First-principles data

With PET-OMat-S (machine-learned potential), we obtain for β-trigermanium tetranitride (P63/m) (+2% biaxial strain in the (0001) plane, other dimensions held) a strain energy of 12.80 meV per atom and a mean in-plane stress σ∥ (positive = tensile) of 7.743 GPa.
With PET-OMAD-S (machine-learned potential), we obtain for Mg4ZrN4 (P-43m) (+0.5% biaxial strain in the (001) plane) a V/N of 13.3 Å3/atom.
With DFT (PBE), we obtain for HfWCSi (R3m) (remark: doubtful: it includes the strain energy of another functional's geometry) a formation energy of -0.36 eV per atom.
With DFT (PBEsol), we obtain for Ni3Cu4 (C2/m) (+1.5% uniaxial strain along [010], other dimensions held) an avg. NN distance rNN of 2.467 Å, a shortest Ni nearest-neighbour distance of 2.449 Å and a first-shell Ni bond distance (max.) of 2.525 Å.
Calculations on EuSi4O9 (P-6c2) with PBE+U yield a lattice constant a of 6.464 Å and a cell length c of 9.495 Å.
Calculations on InCuGa2O4 (P-6m2) with DFT (PBE) yield a V/N of 12.5 Å3/atom.
With PET-MAD-S 1.6 (machine-learned potential), we obtain for Al3As2Sb (Imm2) (+1.12% shear strain between [100] and [001]) a strain energy of 0.556 meV per atom and a τ_shear of 0.573 GPa.
Calculations on chromium orthoniobate (CrNbO4) (Imm2) with SevenNet-0 (machine-learned potential) yield a lowest optical phonon frequency at Γ (imaginary shown as negative) of 60.31 cm^-1.
With DFT (PBE), we obtain for Ga3Al3As3Bi2Sb (Cm) a lattice constant a of 7.395 Å, a b-axis lattice constant of 12.81 Å, a cell length c of 7.436 Å, a calculated density of 5.270 g/cm^3, an avg. NN distance rNN of 2.560 Å and a cell angle beta (conventional cell) of 109.4 deg.
Calculations on h-boron nitride (P63/mmc) (at 3 GPa) with HSE06 hybrid DFT yield a calculated energy gap of 4.46 eV. In the lab, BN (hexagonal, P63/mmc) at ambient pressure shows a band gap of 6.0 eV (direct).
With DFT (PBEsol), we obtain for a free-standing 2D crystal of NbCoTe2 (-1% biaxial strain in its plane) a lowest optical phonon frequency at Γ (imaginary shown as negative) of 49.43 cm^-1.
Calculations on TeGeO4 (Cmmm) with SevenNet-0 (machine-learned potential) yield a lowest optical phonon frequency at Γ (imaginary shown as negative) of -206.2 cm^-1.
Calculations on SnSi2CGe2 (P3m1) (at 4 GPa) with DFT-LDA yield a V/N of 16.7 Å3/atom.
With DFT (PBE), we obtain for double perovskite tricalcium tungstate an electron band mass of 1.15 m_0.
Calculations on Pd2Ge (P63/mmc) with DFT (PBE) yield a V/N of 15.3 Å3/atom.
Calculations on KNaCl2 (P-3m1) with DFT (PBEsol) yield a hole conductivity effective mass (directional harmonic mean) of 1.480 m_0.
Calculations on a free-standing 2D crystal of bismuth trisulfide (Bi2S3) with r2SCAN meta-GGA yield a calculated lowest direct bandgap of 1.776 eV.
With SevenNet-l3i5 (machine-learned potential), we obtain for ZrMoS8 (P422) a single-crystal elastic constant C44 of 24.97 GPa, a Hill-averaged Poisson ratio of 0.286, a vL (polycrystal) of 4.788 km s⁻¹, a speed of sound (shear waves, polycrystal) of 2.621 km s⁻¹ and a Debye characteristic temperature from elastic data of 321.9 K.
With r2SCAN+rVV10, we obtain for GaAlN2 (R3m) (remark: doubtful: it includes the strain energy of another functional's geometry) a formation energy of -1.22 eV per atom.
Calculations on AgNiAsBr (R3m) (at 4.5 GPa) with RPBE yield a density of states N(E) averaged over approximately EF ± 0.2 eV of 0.619 states/eV per atom and a mean Fermi velocity ⟨vF⟩ of 3.430 10⁵ m/s.
With DFT (PBEsol), we obtain for zirconium diarsenide (ZrAs2) (Pnma) (+4.5% biaxial strain in the (100) plane, other dimensions held) a density of states N(E) averaged over approximately EF ± 0.4 eV of 0.230 states/eV per atom.
With DFT (PBE), we obtain for MnFeNi6 (P4/mmm) a lattice constant a of 3.559 Å, a cell length c of 7.112 Å, a calculated density of 8.535 g/cm^3 and an avg. NN distance rNN of 2.500 Å.
With optB88-vdW, we obtain for Sc2AsPO8 (I-4m2) a hole conductivity effective mass (directional harmonic mean) of 3.379 m_0.
Calculations on cubic barium titanium oxide (Pm-3m) (+2% biaxial strain in the (111) plane, other dimensions held) with GW (G₀W₀@PBEsol) yield a calculated lowest direct bandgap of 2.988 eV. Experimentally, unstrained BaTiO3 (Pm-3m) has a band gap of 3.41 eV (thermal gap from high-temperature equilibrium conductivity (above 600 C), conductivity minimum vs PO2).
Calculations on GaAl2Sb3 (Imm2) (+2% uniaxial strain along [010]) with HSE06@PBE yield a calculated lowest direct bandgap of 1.173 eV.
With r2SCAN meta-GGA, we obtain for Cu2NiAl (F-43m) a formation energy of -0.27 eV per atom.
Calculations on ScAuSi (P-6m2) (-1% biaxial strain in the (0001) plane) with r2SCAN meta-GGA yield a lattice constant a of 4.181 Å, a cell length c of 6.934 Å, a calculated density of 8.544 g/cm^3, an avg. NN distance rNN of 2.591 Å, a shortest Si nearest-neighbour distance of 2.478 Å and a first-shell Si bond distance (max.) of 3.166 Å. Experimentally, unstrained ScAuSi (P-6m2) has a = 4.212 Å (single crystal, single-crystal diffractometry).
Calculations on Cd3GeS4 (R3m) with r2SCAN meta-GGA yield a lattice constant a of 7.718 Å, a cell length c of 9.563 Å, a calculated density of 5.433 g/cm^3 and an avg. NN distance rNN of 2.565 Å.
Calculations on galena (PbS) (Fm-3m) with SCAN yield an incompressibility of 59 GPa. In experiments on it, the bulk modulus is 51 GPa (alpha, rock salt (B1), angle-dispersive powder XRD in DAC).
With PET-MAD-S 1.6 (machine-learned potential), we obtain for Pb2SSe (Imma) an incompressibility of 52 GPa.
Calculations on GeTi2O6 (C222) with MACE-MPA-0+D3(BJ) (machine-learned potential) yield a formation energy of -2.66 eV per atom.
With PET-MAD-S 1.6 (machine-learned potential), we obtain for InGaAlN3 (P3m1) a formation energy of -0.73 eV per atom.